{"compound": "alpha-cobalt", "system": "started as P-3m1", "method": "DFT (PBE)", "remark": "doubtful", "average band velocity magnitude at EF [10⁵ m/s]": 3.358}
{"compound": "TaBiBa2O6", "space_group": "#14", "experiment": "TaBiBa2O6 (R-3): band gap 3.2 eV (film, 40 nm, optical absorption)", "method": "DFT (r2SCAN)", "calculated band gap Eg [eV]": 0.0}